{"formula": "MgLaPd₂", "sg": "R3̄m", "xc": "r²SCAN-L", "R(589 nm) [%]": 45.85, "n(589 nm)": 2.195, "imaginary refractive index (589 nm)": 2.451, "n(193 nm)": 0.948, "imaginary refractive index (193 nm)": 1.628}
{"formula": "LuCrB₄", "sg": "Cmmm", "xc": "revTPSS", "average DOS within approximately ±0.4 eV of the Fermi level [states/eV per atom]": 0.215}
{"formula": "FeZn6", "sg": "Fm-3m", "case": "no spin", "xc": "AM05", "average DOS within approximately ±0.4 eV of the Fermi level [states/eV per atom]": 0.452}
{"formula": "C₆F₄BrNO", "sg": "P2₁", "xc": "r²SCAN+D3(BJ)", "computed band gap [eV]": 1.1}
{"formula": "Cr₂Te", "sg": "Cmcm", "xc": "PBEsol", "remark": "doubtful", "volumetric mass density [g/cm3]": 7.018, "average nearest-neighbor distance [Å]": 2.494, "length of lattice vector a [Å]": 3.778, "lattice constant b [Å]": 15.33, "cell length c [Å]": 3.785, "mean bond length between the Cr site and its 10 nearest neighbours [Å]": 2.688}
{"formula": "Nb₂MoAl", "sg": "P4₂/mmc", "xc": "HSE06", "average DOS within approximately ±0.4 eV of the Fermi level [states/eV per atom]": 0.563}
{"formula": "C₁₂H₁₂S₄", "sg": "P2₁/c", "case": "at a pressure of 2 GPa", "xc": "rVV10", "remark": "doubtful: the cell isn't fully relaxed; without LO-TO splitting", "highest Γ-point phonon frequency [cm⁻¹]": 3041}
{"formula": "Cr₂AgSe₄", "sg": "Fd3̄m", "case": "parallel spins", "xc": "PBEsol", "volume per atom [Å³ per atom]": 21}
{"formula": "SrLa₂PbO₆", "sg": "R3̄", "xc": "HSE06", "ΔHf [eV atom⁻¹]": -2.6}
{"formula": "Co₅NiS₈", "sg": "F4̄3m", "xc": "MACE-MPA-0 (machine-learned potential)", "ΔHf [eV atom⁻¹]": -0.5}
{"formula": "La₂Rh₂SiGeN₂", "sg": "Imma", "case": "at a pressure of 7.5 GPa", "xc": "r2SCAN", "maximum first-shell Si–neighbour separation r_max [Å]": 1.751, "volume strain εV [%]": -4.424}
{"formula": "TiMoMgC", "sg": "P6₃mc", "xc": "HISS", "average DOS within approximately ±0.2 eV of the Fermi level [states/eV per atom]": 0.348}
{"formula": "cadmium manganite", "sg": "Imma", "xc": "HSE03", "volume per atom [Å³ per atom]": 12}
{"formula": "CdTeMoO6", "sg": "P-421m", "case": "+3% uniaxial strain along [110]", "xc": "r2SCAN", "computed band gap [eV]": 3.4, "measured": "unstrained CdTeMoO6 (tetragonal, P-421m): band gap 3.59 eV"}
{"formula": "Ca₅MgTe₅S", "sg": "Cm", "case": "under biaxial strain of +1.5% in the (100) plane", "xc": "HSE06", "computed band gap [eV]": 2.4}
{"formula": "NaAgMnH₆", "sg": "F4̄3m", "xc": "PBEsol", "magnetic moment per atom [Bohr magnetons per atom]": 0.3}
{"formula": "SrSn₂NiF₈", "sg": "P2/m", "xc": "r2SCAN", "remark": "doubtful", "hole effective mass (harmonic mean over directions) [mₑ]": 1.240}
{"formula": "LuFeNS", "sg": "P4/mmm", "xc": "OFR2", "remark": "not the ground state", "volume per atom [Å³ per atom]": 14}
{"formula": "Ba3In2O6", "sg": "I4/mmm", "xc": "optB88-vdW", "computed lowest direct bandgap [eV]": 1.427}
{"formula": "NbMo3S7Se", "sg": "P3m1", "xc": "LDA", "remark": "doubtful: it includes the strain energy of another functional's geometry", "ΔHf [eV atom⁻¹]": -1.1}
{"formula": "MgO", "sg": "Pm-3m", "case": "at 4 GPa", "xc": "TPSS", "volume per atom [Å³ per atom]": 9, "measured": "MgO (Fm-3m) at ambient pressure: volume 9.35 Å³/atom (300 K, diffraction)"}
{"formula": "Mg4ZnS5", "sg": "R-3m", "xc": "PBEsol", "volume per atom [Å³ per atom]": 17}
{"formula": "Fe7Al", "sg": "Fm-3m", "xc": "PET-OMat-S (machine-learned potential)", "remark": "without LO-TO splitting", "highest Γ-point phonon frequency [cm⁻¹]": 367}
{"formula": "Cu₂Cr₃NbS₈", "sg": "R3̄m", "xc": "r2SCAN", "magnetic moment per atom [Bohr magnetons per atom]": 0.6}
{"formula": "Mg₂Ni₃Si Laves phase", "xc": "PBEsol", "volume per atom [Å³ per atom]": 13}
{"formula": "V₂W₂C₃", "sg": "C2/m", "xc": "r2SCAN", "average DOS within approximately ±0.2 eV of the Fermi level [states/eV per atom]": 0.505}
{"formula": "Cs₂Hg₂Se₃", "sg": "C2/m", "xc": "GW (G0W0 from r²SCAN)", "computed band gap [eV]": 1.3}
{"formula": "Cs₄Pb₂Cl₄IBr₃", "sg": "Amm2", "xc": "vdW-DF-C09", "hole effective mass (harmonic mean over directions) [mₑ]": 0.441}
{"formula": "CoCu₂Ti₄", "sg": "R3̄m", "xc": "EAM (force field)", "remark": "doubtful: it relaxed to a cell whose proportions differ from the given one's by over 8%", "volume per atom [Å³ per atom]": 15}
{"formula": "K₂TeCl₄Br₂", "sg": "I4/mmm", "xc": "vdW-DF-cx", "ΔHf [eV atom⁻¹]": -1.4}
{"formula": "monoclinic benzene (C₆H₆)", "case": "under biaxial strain of +3% in the (001) plane", "xc": "rVV10", "CBM effective mass [mₑ]": 1.39}
{"formula": "Na₂BaSiSe₄", "sg": "I4̄2m", "xc": "WC", "volume per atom [Å³ per atom]": 28}